How well do first-principles methods describe L12 MnNi3 (Pm-3m)?

Net moment. Calculations give 1.185 μB/atom with PW91, 1.248 μB/atom with revPBE, 1.357 μB/atom with MS-PBEl, 1.194 μB/atom with GGA-PBE, 1.04 μB/atom with DFT-LDA, 1.399 μB/atom with MVS, 1.388 μB/atom with r2SCAN meta-GGA, 1.226 μB/atom with TPSS, 1.188 μB/atom with PBE+D2, 1.288 μB/atom with TM, 1.128 μB/atom with PBEsol+SOC, 1.135 μB/atom with GGA-PBEsol, 1.383 μB/atom with r²SCAN+rVV10 and 1.439 μB/atom with HSE06 hybrid DFT. Experiment gives 1.02 μB (saturation moment per atom, atomically ordered), 1.1 μB (saturation moment per atom, Cu3Au type, 0 K, ordered state) and 1.015 μB (saturation moment per atom, ordered, annealed 3 weeks at 470 C, extrapolated to infinite field and 0 K, specific magnetization).

Lattice constant a. Calculations give 3.505 Å with GGA-PBEsol, 3.566 Å with GGA-PBE and 3.548 Å with r2SCAN meta-GGA. In the lab it is 3.58 Å (cP4), 3.59 Å (L1_2) and 3.593 Å (diffraction).

Volume. Calculations give 10.97 Å³/atom with TPSS, 11.29 Å³/atom with MEAM (force field), 11.6 Å³/atom with HISS, 11.32 Å³/atom with PW91, 10.76 Å³/atom with GGA-PBEsol, 11.58 Å³/atom with HSE06 hybrid DFT, 11.29 Å³/atom with SevenNet-l3i5 (machine-learned potential), 11.23 Å³/atom with optB88-vdW, 10.81 Å³/atom with WC, 11.27 Å³/atom with SevenNet-0 (machine-learned potential), 10.32 Å³/atom with DFT-LDA, 11.17 Å³/atom with r2SCAN meta-GGA, 11.01 Å³/atom with SCAN and 11.34 Å³/atom with GGA-PBE. Measurements give 11.60 Å³/atom (diffraction).

Band gap. Calculations give 0.00 eV with HSE06 hybrid DFT, 0.00 eV with AM05, 0.00 eV with PBE+D2, 0.00 eV with vdW-DF, 0.00 eV with PBEsol+SOC, 0.00 eV with TM, 0.00 eV with GGA-PBE, 0.00 eV with r2SCAN meta-GGA, 0.00 eV with DFT-LDA, 0.00 eV with optB88-vdW, 0.00 eV with LDA (VWN), 0.00 eV with LDA+SOC, 0.00 eV with GGA-PBEsol and 0.00 eV with OFR2. In the lab it is 0 eV (ordered fcc, metallic, no gap).

Resistivity at 300 K. Calculations give 5.8 μΩ cm with GGA-PBEsol and 5.82 μΩ cm with phonons alone in PBEsol, with the spins held in order, at 300 K. In the lab it is 30 μΩ cm (ordered fcc, atomically ordered, before neutron irradiation).